crystal	space group	system	method	remark	result	observed
sodium indate	R-3m, rhombohedral	-	PBE0@PBE	-	calculated Eg (direct) 2.960 eV	NaInO2 (rhombohedral delafossite, R-3m): band gap 3.9 eV (powder, diffuse reflectance spectroscopy)
CsCl-type RbBr	Pm-3m	-	optB88-vdW	-	V/N 34 Å3/atom	RbBr (Fm-3m): volume 40.65 Å³/atom (diffraction)
magnesium tin nitride	P-6m2, hexagonal	-	r2SCAN meta-GGA	-	calculated band gap 0.0 eV	MgSnN2 (alloy, Fm-3m): band gap 2.3 eV
Al2LuScO6	I-42m, tetragonal	-	r2SCAN meta-GGA	-	CBM effective mass 1.16 m_0	-
AlGa3O6	Cm, monoclinic	P = 12 GPa	DFT (PBEsol)	-	V/N 10 Å3/atom	-
GeBi2SeTe3	R3m, rhombohedral	-	rVV10	doubtful	density of states N(E) averaged over approximately EF ± 0.2 eV 0.192 states/eV per atom	-
tetragonal BaTiO3	P4mm	-1.5% uniaxial strain along [001]	DFT (PBE)	-	a-axis lattice constant 4.009 Å; length of lattice vector c 4.164 Å; ρ_calc 5.785 g/cm³; mean distance to the closest neighbouring atom 2.098 Å; smallest first-neighbour distance of oxygen 1.823 Å; d_max from O to its first coordination shell 2.013 Å	unstrained BaTiO3 (P4mm): density 5.9 g/cm³; unstrained BaTiO3 (tetragonal perovskite, P4mm): a = 3.99, c = 4.03 Å (298 K, diffraction)
MnFeP2O6	Cm	on the lattice of MnFeAs2O6	DFT (PBE)	-	mean distance to the closest neighbouring atom 1.725 Å; ⟨dNN⟩ (P site, 3-fold coordination) 1.675 Å	-